First-principles data

Formula  Space group  Case  Functional  Remark  Result  observed
Mn2Hg5  P4/mbm  (100) surface, 14.6 Å film  r²SCAN  -  surface energy γ 0.49 J m-2  -
xifengite (Fe5Si3)  -  substitutional rhodium impurity at the silicon site, 16.7% Rh  PBEsol+DMFT  -  largest long-lived d-shell local moment in the paramagnetic state 2.228 μ_B; largest instantaneous d-shell magnetic moment 2.555 μ_B  -
Ag14MnAu  P-1, No. 2  -  r²SCAN  -  mass density 10.63 g/cm3; avg. NN distance r_NN 2.877 Å; a 5.026 Å; b lattice parameter 5.771 Å; cell length c 10.47 Å; mean interatomic distance between gold and its 12 nearest neighbouring atoms 2.896 Å  -
Mg5In  R32  (10-10) surface, 7.9 Å film  r²SCAN  -  vacuum work function 3.59 eV  -
Ga5AlN6  C222, No. 21  neutral interstitial nitrogen, 24-atom cell, from the pure elements  vdW-DF  doubtful: it includes the strain energy of another functional's geometry  formation energy E_f 5.41 eV  -
SrPtAl6  P4/mmm  -  PET-MAD-S 1.6 (machine-learned potential)  -  average volume per atom 20.0 Å³/atom  -
Mg2Pd(100) surface  I4/mcm, No. 140  6.3 Å film  r2SCAN+SOC  -  vacuum work function 3.36 eV  -
Pd2In3  -  slab cut parallel to the (100) plane, about 11 Å thick, with Sn for the outermost In  GGA-PBEsol  doubtful  mean density of states in a window of roughly ±0.2 eV centred on E_F 0.301 states/eV per atom  -
Hf3Zn2In  P4/mmm, No. 123  -  GGA-PBEsol  without LO-TO splitting  maximum zone-center phonon frequency (no LO-TO splitting) 189 1/cm  -
BaCaZn(110) surface  P4/nmm, No. 129  8.1 Å film  r2SCAN+SOC  doubtful: it includes the strain energy of another functional's geometry  surface energy γ 0.47 J m-2  -
Pb8S3Se4Te  P4/mmm, No. 123  substitutional chlorine impurity at the selenium site (site 2 of 2), 1 in 8  HSE  doubtful: it includes the strain energy of another functional's geometry  ΔE_sub 0.14 eV  -
Cr2Pd9Zn  P4/mmm, No. 123  substitutional iron impurity at the chromium site, 1 in 8  GGA-PBEsol  not the ground state  a 3.834 Å; cell length c 11.54 Å; doped-site bond distance d_avg, averaged over the 12 nearest neighbours 2.707 Å; relative change in volume per atom -0.070 %  -
Y2RuF2  I4/mmm  (100) surface, 12.2 Å film  PBEsol+DMFT  -  largest long-lived d-shell local moment in the paramagnetic state 0.112 μ_B; largest instantaneous d-shell magnetic moment 1.408 μ_B; ratio of the quasiparticle effective mass to the band mass 1.079  -
TaCo2Te3  P21/m  sheet, 2 layers  rev-vdW-DF2  -  net spin moment 0.21 Bohr magnetons per atom  -
La3CoGaS7  P63, No. 173  neutral vacant sulfur site (site 3 of 3), 24-atom cell, from the pure elements  GGA-PBEsol  doubtful  formation energy E_f 2.64 eV  -
Nb5Cr4Fe(101) surface  P4/mmm, No. 123  6.0 Å film  GGA-PBEsol  -  net spin moment 0.64 Bohr magnetons per atom  -
hcp Al  -  substitutional germanium dopant, 3.12% Ge  MS-B86bl  -  mean density of states in a window of roughly ±0.4 eV centred on E_F 0.404 states/eV per atom  -
TiTaCN(11-20) surface  R3m, No. 160  7.7 Å film  optB88-vdW  doubtful: it includes the strain energy of another functional's geometry  surface energy γ 3.34 J m-2  -
RhCu2Al3  P-3m1, No. 164  -  r²SCAN  -  a 4.184 Å; cell length c 5.159 Å  -
Tl2SeCl2Br4  I4/m  (101) surface, 5.8 Å film  GGA-PBEsol  -  avg. NN distance r_NN 2.642 Å; distance between the top and bottom atomic planes of the slab 3.100 Å; smallest interatomic separation 2.405 Å  -
pyrite-type PtP2  Pa-3, No. 205  substitutional arsenic impurity at the phosphorus site, 1 in 32  PBE0@PBE  -  computed widest DOS gap near the Fermi level E_F 2.162 eV; computed energy gap between occupied and unoccupied states 2.162 eV  -
Ta3W2Mo2P7  P3m1, No. 156  neutral vacant phosphorus site (site 1 of 7), 42-atom cell  r²SCAN  -  mean density of states in a window of roughly ±0.4 eV centred on E_F 0.411 states/eV per atom  -
CsAgSiAs2  C2/m, No. 12  neutral vacant silver site, 30-atom cell  HSE  doubtful  net magnetic moment of the simulation cell (spin only) 1 μ_B  -
LaZnNiGe2  I-4m2, No. 119  -  PET-OMat-S (machine-learned potential)  -  wavenumber of the lowest-lying optical phonon at the Brillouin zone centre (negative if imaginary) 41.18 1/cm  -
Hf2NbSnS8  P2/m, No. 10  atomically thin sheet, 1 layer  r2SCAN+D3(BJ)  -  vacuum work function 5.58 eV  -
Sc5Sb4S  I4/mmm  (100) surface, 8.1 Å film  r²SCAN  -  avg. NN distance r_NN 2.777 Å; distance between the top and bottom atomic planes of the slab 6.824 Å; smallest interatomic separation 2.598 Å  -
CoPt  P-3m1  (10-10) surface, 4.6 Å film  GGA-PBEsol  doubtful: the cells may differ in a second way, such as a distortion that only some of them made, so their differences needn't come from the stated change  net spin moment 1.07 Bohr magnetons per atom  -
NbSi4C5  P3m1  neutral Li interstitial, 70-atom cell, from the pure elements  HSE  doubtful: it includes the strain energy of another functional's geometry  formation energy E_f 0.39 eV  -
Co2Pt2NiAl  -  slab cut parallel to the (010) plane, about 7 Å thick (on the ordered crystal's own axes), with Cu for the outermost Al  DFT-LDA  -  mean density of states in a window of roughly ±0.2 eV centred on E_F 1.272 states/eV per atom; spin polarization around the Fermi energy -65.29 %; maximum spin magnetic moment on a single atom 1.748 μ_B  -
SrPd2Ga(10-10) surface  P63/mmc, No. 194  11.3 Å film  r²SCAN  -  mean density of states in a window of roughly ±0.2 eV centred on E_F 0.524 states/eV per atom  -
Cd4ZnO5  R3m  (11-20) surface, 5.2 Å film  HISS  -  computed direct band gap 2.758 eV  Cd0.8Zn0.2O (alloy, Fm-3m): optical gap = 2.52 eV (film, Optical gap)
Ti2STe3  Pm  Bi substituting for Te (site 2 of 3), 1 in 12  PET-OMat-S (machine-learned potential)  doubtful: it includes the strain energy of another functional's geometry  ΔE_sub 1.30 eV  -